First-principles data

With RPBE, we obtain for ZnAgLa [P-6m2, #187] (+2% uniaxial strain along [11-20]) a density of states N(E) averaged over approximately EF ± 0.2 eV of 0.783 states/eV per atom, a strain energy per atom of 1.588 meV/atom and a uniaxial stress (+ tensile, − compressive) of 1.176 GPa.
Calculations on wolframite nickel tungstate with PBEsol yield a minimum first-shell coordination distance d_min of W of 1.812 Å and a longest W bond length in the first coordination shell of 2.103 Å.
With PBE, we obtain for HfTiGe2 [Amm2] a mean atomic volume of 17.8 Å³/atom.
Calculations on Sn2Fe3Ti3 [P-6m2, #187] with PBEsol yield a density of 7.397 g cm⁻³, a mean nearest-neighbour (NN) spacing of 2.620 Å, a cell length a of 5.673 Å, a lattice constant c of 4.418 Å and a ⟨d⟩ from the Ti site to its 12 NNs of 2.773 Å.
With PBEsol, we obtain for a two-dimensional structure of hafnium diselenide (HfSe2) a mean in-plane stiffness (2D Young's modulus) of 69.67 N/m.
Calculations on wurtzite AlN [P63mc] with PBE0@PBE yield a calculated Eg of 6.17 eV. When AlN (P63mc) is measured, the band gap is 5.9 eV (wurtzite, 300 K).
With r2SCAN, we obtain for ZnCuO2 [P-4m2, #115] a magnetic moment of 0.25 μ_B/atom.
Calculations on ordered NaCl0.8Br0.2 [R-3m, #166] (-2.4% biaxial strain in the (0001) plane) with PET-MAD-S 1.6+D3(BJ) (machine-learned potential) yield a strain energy per atom of 4.126 meV/atom and a half-trace of the in-plane stress tensor (compression negative) of -1.258 GPa.
Calculations on NiPd [P-3m1] (-1.5% uniaxial strain along [11-20]) with CHGNet 0.3.0 (machine-learned potential) yield a strain energy per atom of 1.228 meV/atom and a uniaxial stress (+ tensile, − compressive) of -1.999 GPa.
With r2SCAN, we obtain for SnGeSi2O8 [P1, #1] an electron band mass of 0.70 m_0.
Calculations on Pt2SnTiS8 [C2/m, #12] (+3.6% biaxial strain in the (001) plane) with PW91 yield a calculated Eg of 0.30 eV.
Calculations on Hf2InCsO6 [P4/mmm, #123] with MACE-MPA-0 (machine-learned potential) yield a mean atomic volume of 14.5 Å³/atom.
Calculations on cadmium zirconate (CdZrO3) [R3c, #161] with HSE06@PBE yield a calculated Eg^dir of 4.156 eV.
Calculations on Al2BiSe4 [P4/nnc] (on the lattice of Ga2BiSe4) with HSEsol yield a calculated Eg of 2.96 eV.
Calculations on TiSiC2 [P3m1, #156] (+1.5% biaxial strain in the (0001) plane, other dimensions held) with PBEsol (remark: doubtful) yield an εs of 23.4.
Calculations on SbGaPAs [R3m, #160] with PET-MAD-S 1.6 (machine-learned potential) (remark: without LO-TO splitting) yield a highest-frequency Γ mode without LO–TO splitting of 392 cm⁻¹.
Calculations on thiospinel iron chromium sulfide with PBE yield a maximum spin magnetic moment on a single atom of 2.973 μ_B. In experiments on FeCr2S4 (Fd-3m), the ordered moment is 4.2 μB (powder, for Fe, neutron diffraction).
With PBE, we obtain for Nb3ReS4Se4 [P3m1, #156] a calculated Eg of 0.00 eV.
Calculations on LuLaTl2S4 [C2/m, #12] (on the lattice of Cs2LaLuS4) with PBE yield a harmonic average of the effective mass of holes over crystal directions of 0.651 m_0.
Calculations on triple perovskite barium nickel niobate with PBE+U yield a cell length a of 5.828 Å and a lattice constant c of 7.159 Å. Measurements on it find a = 5.755, c = 7.065 Å (2 K, neutron powder diffraction).
With WC, we obtain for antimony arsenide (SbAs) [R3m, #160] (+3% shear strain between [11-20] and [0001]) a density of states N(E) averaged over approximately EF ± 0.2 eV of 0.098 states/eV per atom.
Calculations on LiBaF3 [Pm-3m] with GW (G0W0 from PBE) yield a calculated Eg^dir of 9.877 eV. Measurements on it find a band gap of 9.8 eV.
With PBE, we obtain for a two-dimensional structure of SnZrS4 a softest optical mode frequency at q = 0 (negative if unstable) of 29.72 cm⁻¹.
Calculations on Sn2NbS5Se [P3m1, #156] with r²SCAN+D3(BJ) yield a formation energy of -0.73 eV per atom.